Simulation summary

diamond cubic elemental silicon (space group Fd$\bar{3}$m, No. 227); r2SCAN+rVV10; average volume per atom 20.0 Å3/atom; vs expt.: volume 20.02 Å³/atom (300 K, diffraction)
K3W4O12 (space group Im-3m); DFT-r2SCAN; average volume per atom 12.4 Å3/atom
Ti5C2N3 (space group R-3m), -2% biaxial strain in the (0001) plane; DFT (LDA); average volume per atom 9.0 Å3/atom
PbZnTe$_2$ (space group I4/mcm, No. 140), at 4 GPa; CHGNet 0.3.0 (machine-learned potential); average volume per atom 27.0 Å3/atom
Ta$_5$TiC$_6$ (space group C2/m, No. 12), -1.5% biaxial strain in the (001) plane; DFT-r2SCAN; average volume per atom 10.8 Å3/atom
Mg$_3$Zn$_2$Cd$_3$Se$_8$ (space group Pm, No. 6); PET-OMat-S (machine-learned potential); average volume per atom 27.1 Å3/atom
SnSi3Ge4 (space group P-43m); MACE-MPA-0 (machine-learned potential); average volume per atom 23.2 Å3/atom
PdNiSi2 (space group P21/m), +1.5% biaxial strain in the (001) plane; PET-MAD-S 1.6 (machine-learned potential); average volume per atom 13.5 Å3/atom
AlB3P4 (space group P-6m2); DFT (LDA); average volume per atom 17.6 Å3/atom
ZrCo$_6$Ge$_6$ (space group P6/mmm, No. 191); PET-OMAD-S (machine-learned potential); average volume per atom 12.7 Å3/atom; vs expt.: volume 13.32 Å³/atom (diffraction)
CuCo$_2$AlO$_4$ (space group C2/m, No. 12), at 3 GPa; DFT-PBE; average volume per atom 10.2 Å3/atom
aluminum orthotantalate (AlTaO$_4$) (space group Cmc2$_1$, No. 36), -1.5% biaxial strain in the (001) plane; DFT-r2SCAN; average volume per atom 11.7 Å3/atom; vs expt.: unstrained AlTaO4 (C2/m): volume 11.73 Å³/atom (diffraction)
platinum disulphide (PtS$_2$) (space group P$\bar{3}$m1, No. 164), -1% biaxial strain in the (0001) plane; DFT (LDA); average volume per atom 16.4 Å3/atom; vs expt.: unstrained PtS2 (P-3m1): volume 18.26 Å³/atom (diffraction)
InAlP$_2$ (space group Ima2, No. 46); r2SCAN+D3(BJ); average volume per atom 22.7 Å3/atom
ilmenite-type manganese metagermanate (space group R$\bar{3}$, No. 148), -1.2% uniaxial strain along [0001]; rigid-ion Morse (force field); average volume per atom 10.5 Å3/atom; vs expt.: unstrained MnGeO3 (Pbca): volume 12.20 Å³/atom (diffraction)
Co2TiAg (space group Pmm2); DFT-PBEsol; average volume per atom 13.1 Å3/atom